According to PBEsol, the (100) surface of Ga1 Mn1 Ni2 (I4/mmm) (5.6-Å-thick slab) has a surface energy per unit area of 2.12 J/m2.

At the LDA level, an atomically thin sheet of Cu1 O2 Sn1 (P4mm) (3 ML) (remark: doubtful) shows a density of electronic states g(E) within roughly 0.2 eV on either side of the Fermi level of 0.483 states/eV per atom.

According to r2SCAN, ruthenium replacing iron in B2 Co2 Fe1 Ni1 (Cm) (1 of 6 replaced) has a density of electronic states g(E) within roughly 0.4 eV on either side of the Fermi level of 0.710 states/eV per atom, a spin polarization near the Fermi level of -56.78 %, a cell spin magnetic moment of 30.04 μ_B and a largest atomic spin magnetic moment of 2.522 μ_B.

At the r2SCAN level, the (0001) surface of Zr3N2 (R-3c) (5.2 Å film) shows a density of electronic states g(E) within roughly 0.2 eV on either side of the Fermi level of 0.948 states/eV per atom.

According to r2SCAN, a neutral aluminum antisite on the gallium site in Al3 Ga1 N3 P1 (P3m1) (32-atom supercell, referenced to the pure elements) (remark: doubtful: it includes the strain energy of another functional's geometry) has an E_form of -1.83 eV.

According to PBEsol, the (112̄0) surface of As2 Ca1 V2 (P3̄m1) (5.9-Å-thick slab) (remark: doubtful: it includes the strain energy of another functional's geometry) has a surface energy per unit area of 1.15 J/m2.

At the r2SCAN level, the (100) surface of In2 N3 Sc1 (Cmc2₁) (10.7-Å-thick slab) shows an E_vac − E_CBM of 4.09 eV.

According to PBE+D3(BJ), an atomically thin sheet of Hf1 S1 Se1 (P6₃mc) (2 ML) has an average nearest-neighbor distance of 2.603 Å, a separation of the outermost nuclei along the surface normal of 9.516 Å and a mean interlayer distance of 6.264 Å.

According to LDA, lead replacing silver in rock-salt AgCl (Fm3̄m) (1 of 16 replaced) (remark: doubtful) has a substitution energy of 0.05 eV.

According to LDA, the (010) surface of Ge1 Ni1 Pt1 Si1 (Pmc2₁) (17.7-Å-thick slab) has a work function Φ of 4.82 eV.

At the HSE06 level, a neutral nitrogen monovacancy in C6 Cs2 Ir1 Li1 N6 (Fm3̄m) (32-atom supercell) (remark: doubtful: the cell's symmetry or starting geometry may have kept it from a lower structure) shows a calculated maximum gap around the Fermi energy of 1.541 eV and a calculated HOMO-LUMO gap of 1.541 eV.

At the PET-OMat-S+D3(BJ) (machine-learned potential) level, Mo2 Si6 W1 (C222) (remark: without LO-TO splitting) shows a maximum zone-center phonon frequency (no LO-TO splitting) of 437 cm⁻¹.

At the PBE level, As2 Fe2 K1 (I4/mmm) shows a cell parameter a of 3.742 Å, a lattice constant c of 14.22 Å, a mass density of 5.016 g/cm3, an average nearest-neighbor distance of 2.553 Å and a shortest interatomic contact of 2.339 Å. When it is measured, a = 3.842 Å.

At the PBE level, the (110) surface of ordered W₀.₅Mo₀.₅Ge₂ (Cmme) (6.1-Å-thick slab) shows a density of electronic states g(E) within roughly 0.2 eV on either side of the Fermi level of 0.405 states/eV per atom.

According to LDA, Bi substituting for Ta in WTaTe4 (P-6m2) (1 in 4) (remark: doubtful: it includes the strain energy of another functional's geometry) has a substitution energy of 2.65 eV.

According to GFN1-xTB (tight binding), Al1 Ga3 In2 P6 (Pm) has a Voigt–Reuss–Hill shear modulus of 33.15 GPa, a Young's modulus (Voigt–Reuss–Hill average) of 86.17 GPa, a max. Γ phonon freq. (computed cell) of 394.4 cm⁻¹, a Poisson's ratio (Voigt–Reuss–Hill average) of 0.300, a Vickers hardness H_V from an empirical formula of 5.006 GPa and a longitudinal sound speed in the polycrystalline material of 5.466 km s⁻¹.

At the LDA level, the (112̄0) surface of Ge3 S1 Se1 Te1 (P3m1) (6.0-Å-thick slab) shows an E_vac − E_CBM of 4.37 eV.

At the PBE level, the (101) surface of Cu1 O1 (P4₂/mmc) (5.0-Å-thick slab) shows a density of electronic states g(E) within roughly 0.2 eV on either side of the Fermi level of 0.655 states/eV per atom.

At the r²SCAN+D3(BJ) level, InAl2Sb3 (Imm2) shows a calculated E_g of 1.27 eV.

According to PBE+D3(BJ), a sheet of Hf3ZrSSe7 (Cm) (2 layers) has an IP of 5.52 eV.

According to PBEsol, a neutral native tungsten interstitial in C1 W2 (P3̄1m) (C-rich case, periodic cell with 27 atoms) has an E_form of 6.82 eV.

According to PBEsol, the (110) surface of ordered HgSe₀.₅Te₀.₅ (Pmc2₁) (11.6-Å-thick slab) has a surface energy per unit area of 0.15 J/m2.

At the PBE level, Mg1 N2 Si1 (P3m1) shows a second-order elastic constant C44 of 58.85 GPa.

According to PBEsol, ordered Zr₀.₅Ti₀.₅GeSi (F222) has a heat of formation of -0.58 eV/atom.

According to PBE+D3(BJ), an atomically thin sheet of Hf1 S1 Te1 (P3m1) (2 ML) (remark: doubtful) has a work function Φ of 4.83 eV.

At the PBEsol level, the (110) surface of Na2HgSn (F-43m) (7.6 Å film) shows an average nearest-neighbor distance of 3.029 Å, a slab thickness between the outermost nuclei of 8.277 Å and a shortest interatomic contact of 2.910 Å.

According to rVV10, an atomically thin sheet of 2H-MoTe₂ (P6₃/mmc) (1L) has a cleavage energy E_cl of 0.46 J/m2.

According to r2SCAN, the (010) surface of Al2 Co1 Cu1 (Cmmm) (9.8-Å-thick slab) has a work function Φ of 4.55 eV.

According to PBEsol, Ni1 Pd1 Si2 (P2₁/m) has a heat of formation of -0.58 eV/atom.

According to LDA, BaCaW2O8 (I-4) (remark: doubtful) has a directional harmonic mean hole mass ⟨1/m_h*⟩⁻¹ of 2.350 m₀.

At the PBE level, the (100) surface of Ni2 Sc2 Sn1 (P4/mbm) (7.1-Å-thick slab) shows a surface energy per unit area of 1.41 J/m2.

According to PET-MAD-S 1.6 (machine-learned potential), Bi1 Cd1 Sb1 Sn1 (R3m) (remark: without LO-TO splitting) has a maximum zone-center phonon frequency (no LO-TO splitting) of 184 cm⁻¹.